First-principles data

CsBiTe₂ (R3m) by HSE06 hybrid DFT => incompressibility 26 GPa
LaBi (P4/mmm), on the lattice of LaSb by N12 => incompressibility 76 GPa; vs measured: LaBi (rock salt (B1), Fm-3m): bulk modulus = 52 GPa (powder, high-pressure synchrotron XRD)
In₄AlAs₃Sb₂ (Imm2) by DFT (PBEsol) => incompressibility 52 GPa
TiS₂ (P4₂/nmc) by r²SCAN+D3(BJ) => incompressibility 24 GPa; vs measured: TiS2 (P-3m1): bulk modulus = 45.9 GPa (by x-ray diffraction under pressure)
Sc₄SbS₂ (Cmcm) by DFT (PBEsol) => incompressibility 94 GPa
Na₃InCl₆ (R3̄) by DFT (PBEsol) => incompressibility 23 GPa
Pb₂PdO₃ (Immm) by DFT (PBEsol) => incompressibility 107 GPa
ZrPt3 (I4/mmm) by r2SCAN meta-GGA => incompressibility 236 GPa
Sc3Zn4 (I4/mmm) by r2SCAN meta-GGA => incompressibility 78 GPa
Ni5CuIn9 (P31m) by PET-OMat-S (machine-learned potential) => incompressibility 87 GPa
KYO₂ (P6₃/mmc), at 10 GPa by PET-OMat-S (machine-learned potential) => incompressibility 123 GPa
Pb4CGe3 (P3m1) by SevenNet-l3i5 (machine-learned potential) (remark: doubtful: it relaxed to a cell whose proportions differ from the given one's by over 8%) => incompressibility 43 GPa
Rh3IrAl4 (P4/mmm) by DFT (PBEsol) => incompressibility 221 GPa
CaCu₃Si₂ (P6/mmm) by DFT (PBEsol) => incompressibility 104 GPa
Mn3Si (Pm-3m), on the lattice of Mn3Ge by PET-OMat-S (machine-learned potential) => incompressibility 207 GPa
ScSeO (P-1) by r2SCAN meta-GGA (remark: doubtful: the k-mesh, or the interpolation on it, may be too coarse) => incompressibility 37 GPa
BaAlO3 (Pm-3m), on the lattice of BaInO3 by MACE-MPA-0 (machine-learned potential) => incompressibility 44 GPa
RhCo₃Ni₂ (Amm2) by r2SCAN meta-GGA => incompressibility 227 GPa
ScPdGa (P6₃/mmc) by DFT (PBEsol) => incompressibility 119 GPa
CsPdO₆Br (P312) by r2SCAN meta-GGA => incompressibility 59 GPa
LiAuAl₂Se₄ (I4̄2m) by BLYP => incompressibility 43 GPa
Ga₄TeSe₃ (Cm) by SevenNet-0+D3(BJ) (machine-learned potential) => incompressibility 30 GPa
MnCo7 (P-6m2) by SevenNet-l3i5 (machine-learned potential) => incompressibility 109 GPa
In₅Ga₃P₈ (C2/m) by DFT (PBEsol) => incompressibility 89 GPa